{"formula": "Ga3NSb2", "sg": "Immm, #71", "case": "on the lattice of In3NSb2", "xc": "LDA", "theoretical electronic band gap [eV]": 0.00}
{"formula": "zinc oxide (ZnO)", "expt.": "band gap 3.37 eV (300 K)", "xc": "LAK", "theoretical electronic band gap [eV]": 1.38}
{"formula": "gallium sulfide (GaS)", "case": "2D form, +1.5% uniaxial strain in its plane, at right angles to a shortest lattice vector", "xc": "WC", "theoretical electronic band gap [eV]": 2.36}
{"formula": "ReO3-type AlF3", "case": "+1% biaxial strain in the (001) plane", "expt.": "unstrained AlF3 (R-3c): band gap 11.0 eV (approximate value)", "xc": "r²SCAN+D3(BJ)", "theoretical electronic band gap [eV]": 8.41}
{"formula": "CoPd3Ge2Si2", "sg": "Pm, #6", "case": "at 9 GPa", "xc": "LDA", "theoretical electronic band gap [eV]": 0.00}
{"formula": "AgGaSSe", "sg": "P3m1, #156", "case": "on the lattice of InGaSSe", "expt.": "AgGaSSe (alloy, I-42d): band gap 2.33 eV (nanostructure, UV-vis absorption edge extrapolation)", "xc": "HSE06", "theoretical electronic band gap [eV]": 0.00}
{"formula": "CrMoO6", "sg": "Pm", "xc": "HSE06", "theoretical electronic band gap [eV]": 2.35}
{"formula": "ordered Sn1.5Ge0.5C", "sg": "I-4m2, #119", "case": "+2% uniaxial strain along [110], other dimensions held", "xc": "PBE+D3(BJ)", "theoretical electronic band gap [eV]": 0.00}
{"formula": "tantalum vanadium silicide (TaVSi4)", "sg": "C222, #21", "xc": "PBE", "theoretical electronic band gap [eV]": 0.00}
{"formula": "ordered Sn0.5Si0.5AlO3", "sg": "R3, #146", "xc": "mBJ", "theoretical electronic band gap [eV]": 2.74}
{"formula": "yttrium scandium aluminum nitride (Y3Sc4AlN8)", "sg": "Pm, #6", "xc": "PBE0", "theoretical electronic band gap [eV]": 2.00}
{"formula": "strontium copper thallium oxide (Sr2CuTl2O6)", "sg": "Cmce, #64", "xc": "PBEsol", "theoretical electronic band gap [eV]": 0.00}
{"formula": "WTe2", "case": "sheet, +0.75% biaxial strain in its plane", "xc": "PBE+SOC", "theoretical electronic band gap [eV]": 0.66}
{"formula": "Ca2ScNbO6", "sg": "P4/mmm", "case": "at 3 GPa", "xc": "mBJ", "theoretical electronic band gap [eV]": 2.23}
{"formula": "CSi7", "sg": "Pm, #6", "xc": "SCAN", "theoretical electronic band gap [eV]": 0.00}
{"formula": "SnGe2N4", "sg": "R3m, #160", "case": "+2.4% biaxial strain in the (0001) plane", "xc": "PBE0@PBE", "theoretical electronic band gap [eV]": 2.04}
{"formula": "ScGaS3", "sg": "P3m1", "case": "at 0.5 GPa", "xc": "LDA", "theoretical electronic band gap [eV]": 1.12}
{"formula": "lanthanum yttrium nitride (LaY4N5)", "sg": "R-3m, #166", "case": "+2% biaxial strain in the (0001) plane, other dimensions held", "xc": "LDA", "remark": "doubtful: the gap is so narrow that the bands may be crossed or inverted", "theoretical electronic band gap [eV]": 0.03}
{"formula": "Ga5PAs3Sb", "sg": "R3m", "xc": "r2SCAN", "remark": "doubtful: so small a gap may close between the k-points", "theoretical electronic band gap [eV]": 0.07}
{"formula": "barium indium niobium oxide (Ba4InNbO8)", "sg": "C2/m, #12", "case": "at 12 GPa", "xc": "HSE06@PBE", "theoretical electronic band gap [eV]": 4.03}
{"formula": "hafnium tantalum carbide (HfTaC2)", "sg": "P4/mmm, #123", "case": "on the lattice of VTaC2", "xc": "optB88-vdW", "theoretical electronic band gap [eV]": 0.00}
{"formula": "Y4Sb2Te3", "sg": "P-43m, #215", "xc": "HSE06", "theoretical electronic band gap [eV]": 0.47}
{"formula": "ordered W0.5Mo0.5S1.5Se0.5", "sg": "P3m1, #156", "case": "-2.25% biaxial strain in the (0001) plane, other dimensions held", "xc": "GW (G0W0 from PBE)", "remark": "doubtful", "theoretical electronic band gap [eV]": 1.19}
{"formula": "ordered W0.5Mo0.5O3", "sg": "I4/mmm, #139", "case": "+1.5% biaxial strain in the (100) plane", "xc": "LDA", "remark": "doubtful: the gap is so narrow that the bands may be crossed or inverted", "theoretical electronic band gap [eV]": 0.08}
{"formula": "strontium hafnium bismuth antimonide (SrHfBi2Sb4)", "sg": "P4/mmm, #123", "case": "at 4 GPa", "xc": "LDA (VWN)", "theoretical electronic band gap [eV]": 0.00}
{"formula": "sodium silver selenide (NaAgSe)", "sg": "Pnma, #62", "case": "at 8 GPa", "xc": "r2SCAN", "theoretical electronic band gap [eV]": 0.55}
{"formula": "silver lithium oxide (AgLi7O4)", "sg": "Cm, #8", "xc": "HSEsol", "theoretical electronic band gap [eV]": 3.60}
{"formula": "Fe2CoNi", "sg": "P4mm", "case": "-0.75% uniaxial strain along [100]", "xc": "PBEsol", "theoretical electronic band gap [eV]": 0.00}
{"formula": "yttrium scandium tantalum oxide (YScTa2O8)", "sg": "P2, #3", "xc": "PBEsol", "theoretical electronic band gap [eV]": 4.12}
{"formula": "NbTi2VO8", "sg": "Cm", "xc": "r²SCAN+rVV10", "theoretical electronic band gap [eV]": 0.51}
{"formula": "titanium carbide (Ti8C5)", "sg": "R-3m, #166", "case": "-0.5% biaxial strain in the (11-20) plane", "xc": "r²SCAN+D3(BJ)-ATM", "theoretical electronic band gap [eV]": 0.00}
{"formula": "ordered Ti0.5Zr0.5GeO4", "sg": "I-4m2, #119", "xc": "PBE", "theoretical electronic band gap [eV]": 2.89}